Calculations on Mg$_{2}$CdZnTe$_{4}$ (P-4m2, No. 115) (biaxially strained by +1% in the (110) plane) with DFT (r2SCAN) yield a static ε$_{r}$ of 9.0.

With DFT-PBEsol, we obtain for ZrTi$_{2}$Ni$_{3}$Si$_{3}$ (P3m1, No. 156) (biaxially strained by +3% in the (0001) plane) (remark: doubtful) a static ε$_{r}$ of 28.4.

With r2SCAN+D4, we obtain for CsCuSe (Cmcm, No. 63) (uniaxial [100] strain of +2.4%) a static ε$_{r}$ of 7.0.

Calculations on AlP (P4$_{2}$/mnm, No. 136) (+3% equibiaxial strain in (100), other strain components zero) with DFT-PBEsol yield a static ε$_{r}$ of 10.7. Experiment gives unstrained AlP (F-43m) a static permittivity of 9.8 (300 K).

With DFT-PBEsol, we obtain for KLi$_{2}$F$_{3}$ (I4/mmm, No. 139) a static ε$_{r}$ of 9.4.

Calculations on RbMgCl3 (Pm-3m) (+0.5% biaxial strain in the (110) plane) with r2SCAN+D4 yield a static ε$_{r}$ of 8.4.

Calculations on alpha-ZnP2 (P43212) (-2.25% uniaxial strain along [001], other dimensions held) with DFT-PBEsol (remark: doubtful) yield a static ε$_{r}$ of 11.1. In the lab, unstrained ZnP2 (P21/c) shows a static permittivity of 9.3 (along c).

With DFT-PBEsol, we obtain for Li$_{2}$Ta$_{3}$Nb$_{3}$O$_{16}$ (C2, No. 5) a static ε$_{r}$ of 29.9.

With r2SCAN+D3(BJ)-ATM, we obtain for AlNbO4 (F-43m) (at 8 GPa) a static ε$_{r}$ of 3.8. As measured, AlNbO4 (C2/m) at ambient pressure has a static permittivity of 12 (ceramic, at microwave frequency).

Calculations on ordered MgSe0.125S0.125Te0.75 (Pm, no. 6) with DFT-PBEsol yield a static ε$_{r}$ of 8.0.

Calculations on Mg$_{2}$SeTe (P4/mmm, No. 123) with DFT-PBEsol (remark: doubtful) yield a static ε$_{r}$ of 48.8.

With DFT-PBEsol, we obtain for Rb$_{3}$YBr$_{6}$ (R-3, No. 148) a static ε$_{r}$ of 6.1.

Calculations on β-Ga$_{2}$O$_{3}$ (biaxially strained by -2% in the (001) plane) with DFT (r2SCAN) yield a static ε$_{r}$ of 10.8. In the lab, unstrained Ga2O3 (β, monoclinic, C2/m) shows a static permittivity of 10.

With DFT (r2SCAN), we obtain for LuFCl2 (C2/c) a static ε$_{r}$ of 10.7.

Calculations on wurtzite-stannite Cu$_{2}$ZnSiS$_{4}$ (+1.5% equibiaxial strain in (001), other strain components zero) with DFT (r2SCAN) yield a static ε$_{r}$ of 9.0.

Calculations on GaTaO$_{4}$ (F-43m, No. 216) (fixed GaVO$_{4}$ cell) with DFT (r2SCAN) yield a static ε$_{r}$ of 4.1.